GGA-PBEsol run on tetragonal Si2 V2 W1(100) surface (space group P4/mbm), 9.7 Å thick film finished: density of states N(E) averaged over approximately E_F ± 0.2 eV = 0.758 states/eV per atom
r²SCAN run on trigonal N3 Sc2 Zr1(10-10) surface (space group P-3m1), 8.3 Å thick film finished: surface formation energy = 2.89 J/m^2
rev-vdW-DF2 run on monoclinic Ge3 S1 Se1 Te1 (space group Cm) finished: hole conductivity effective mass (directional harmonic mean) = 0.071 m0
PBEsol+DMFT run on wurtzite gallium monophosphide (space group P63mc), Ti_Ga defect, substituted fraction x = 1/18 finished: maximum long-time d-shell magnetic moment in the paramagnetic phase = 0.934 μ_B, largest equal-time local magnetic moment of any d shell = 1.601 μ_B
r²SCAN run on orthorhombic ordered Cd0.875Zn0.125S (space group Imm2) finished: unit cell dimension a = 7.722 Å, b lattice parameter = 10.75 Å, c = 7.740 Å
r²SCAN run on tetragonal barium zirconium oxide (space group I4/mcm), H_O defect (6-fold site), substituted fraction x = 1/24 finished: calculated maximum gap around the Fermi energy = 3.803 eV, calculated energy gap between occupied and unoccupied states = 0.000 eV; vs experiment: undoped BaZrO3 (cubic perovskite, Pm-3m): band gap = 5.3 eV
HSE06 run on half-Heusler MnRhSb(110) surface, 6.4 Å thick film finished: electron work function = 4.38 eV
rev-vdW-DF2 run on trigonal Hf1 Nb1 S6 Sn1 (space group P312) finished: density of states N(E) averaged over approximately E_F ± 0.2 eV = 0.257 states/eV per atom
SOGGA run on Co5 Ni2, (001) surface slab, approx. thickness: 11 Å, orientation: {210} (parent cubic basis), substitution: Ru for outermost Co finished: density of states N(E) averaged over approximately E_F ± 0.2 eV = 1.164 states/eV per atom, spin polarisation near the Fermi level = -32.68 %, maximum local spin moment = 1.689 μ_B
GGA-PBEsol run on ScMoC2, (11-20) film, about 8 Å thick (on the ordered crystal's own axes), with Y for the outermost Sc finished: magnetic moment per atom = 0.09 Bohr magnetons per atom
vdW-DF3-opt2 run on rhombohedral O2 Sr1 Tl2 (space group R-3m), 2D sheet, 3 ML finished: EA = 3.38 eV
HSE06 run on monoclinic Al1 Ga4 In1 Sb6 (space group P2), Te_Sb defect (next to 1 Al, 2 Ga and 1 In), substituted fraction x = 1/24 (remark: doubtful: the k-mesh, or the interpolation on it, may be too coarse) finished: calculated maximum gap around the Fermi energy = 0.688 eV
PET-OMat-S (machine-learned potential) run on Ti2Co6B (space group Fm-3m) finished: ΔE_f = -0.39 eV per atom
r2SCAN+D3(BJ) run on Bi3TaO7 (space group C2221), Mo substituting for Ta, 1 in 4 finished: total magnetization of the cell = 1 μ_B
r²SCAN run on rhombohedral Al1 B6 N4 P3 (space group R3m) finished: unit cell dimension a = 2.946 Å, c = 50.79 Å
LDA run on In3GaP4 (space group I-42m), (100) surface, 11.5 Å film finished: calculated minimum direct band gap = 1.205 eV; vs experiment: In0.75Ga0.25P (P63mc): band gap = 1.6 eV (nanostructure, 10 K, photoluminescence assigned to band-to-band emission)